At the Stillinger-Weber (force field) level, ordered ZnS$_{0.8}$Te$_{0.2}$ in No. 119 shows a V/N of 21.7 Å³/atom. According to PBEsol, Ag1 Cr1 S2 in No. 160 (biaxially strained by -3% in the (0001) plane) has a maximum spin magnetic moment on a single atom of 2.779 μB, an energy difference ΔE with respect to the unstrained lattice of 12.89 meV/atom and a mean in-plane stress (negative in compression) of -3.963 GPa. In experiments on Ag1 Cr1 S2 (R3m), the ordered moment is 2.66 μB (for Cr, at 1.5 K, by neutron diffraction, on a powder). At the PBEsol level, ordered MoSi$_{0.5}$Ge$_{1.5}$ in No. 6 (biaxially strained by +3% in the (001) plane) shows an average DOS within approximately ±0.4 eV of the Fermi level of 0.141 states/eV per atom, an energy difference ΔE with respect to the unstrained lattice of 28.90 meV/atom and a mean in-plane stress (negative in compression) of 9.813 GPa. At the PBE level, Cr1 N4 Nb1 Ta2 in No. 156 (biaxially strained by +2.4% in the (0001) plane) (remark: doubtful) shows a lattice constant a of 3.271 Å, a c of 10.99 Å, a density ρ of 9.177 g cm⁻³, an average nearest-neighbour interatomic distance of 1.963 Å, a shortest bond length from N to its first coordination sphere of 1.889 Å and a longest N bond length in the first coordination shell of 2.169 Å.